DFT results

| compound | space group | functional | remark | result | measured |
|---|---|---|---|---|---|
| RbAu3Ga2 intermetallic | Pnma, no. 62 | DFT-r2SCAN | - | magnetization M 0.00 Bohr magnetons per atom | - |
| thallium lutetium telluride TlLuTe2 | R-3m, no. 166 | r²SCAN, of the electrons alone, at long wavelengths | - | Δn 0.121; refractive index n 3.008 | - |
| Tl2LaTe3 | P-3m1 | r²SCAN+rVV10 | - | E_f -0.90 eV/atom | - |
| Ca3V2O8 (calcium orthovanadate) | C2/m, no. 12 | r²SCAN, of the electrons alone, at long wavelengths | - | refractive index n 1.920; Δn 0.062 | Ca3V2O8 (R3c): refractive index = 1.89 (single crystal) |
| orthorhombic sodium perchlorate | - | DFT-HSE06 | - | calculated minimum direct band gap 8.23 eV | - |
| Ca2PI | R-3m, no. 166 | r²SCAN+rVV10 | - | volume per atom 29.2 A^3/atom | volume = 29.75 Å³/atom (diffraction) |
| Rb2PbCl6 (rubidium hexachloroplumbate) | Fm-3m, no. 225 | r²SCAN+rVV10 | - | D_calc 3.77 g/cm³; energy relative to competing phases -48 meV per atom; cohesive energy (E_coh) 3.04 eV/atom | - |
| thorium iridium antimonide ThIrSb | Pnma, no. 62 | DFT-r2SCAN | - | D_calc 13.22 g/cm³; energy relative to competing phases 67 meV per atom; cohesive energy (E_coh) 6.19 eV/atom; DOS at the Fermi level 0.15 per eV per atom | - |
| terbium silver selenide TbAgSe2 | P2_12_12_1, no. 19 | DFT-HSE06 | 4f levels left out | calculated minimum direct band gap 2.00 eV | - |
| SrSnP2Se6 | P21 | r²SCAN, of the electrons alone, at long wavelengths | - | Δn 0.044; refractive index n 2.736 | - |
| antiperovskite AlCe3N | - | DFT-r2SCAN | the magnetic order is undecided | magnetization M 0.54 Bohr magnetons per atom | - |
| thorium cobalt hydride ThCo2H6 | P6/mmm, no. 191 | DFT-r2SCAN | - | volume per atom 7.9 A^3/atom | - |
| ThPaPt4 intermetallic | I4mm, no. 107 | DFT-PBEsol | - | e-ph-limited resistivity at 300 K, minimised over current direction 5.86 μΩ cm; ratio of the largest to the smallest principal resistivity 2.61; phonon-limited electrical resistivity at 77 K from the Ziman formula 1.42 μΩ cm; temperature coefficient of the phonon-limited resistivity at 300 K 0.348 % per K; Drude scattering time τ at 300 K 57.3 fs; PBEsol plasma energy 3.40 eV | - |
| Ga2GeTe | I-42d, no. 122 | r²SCAN+rVV10, averaged at 300 K | - | average effective mass of holes 0.31 m0 | - |
| In4Sn intermetallic | R-3m, no. 166 | r²SCAN+rVV10 | - | E_f 0.05 eV/atom | - |
| TiGeO4 | Cmmm | DFT-HSE06 | - | calculated band gap 2.90 eV | - |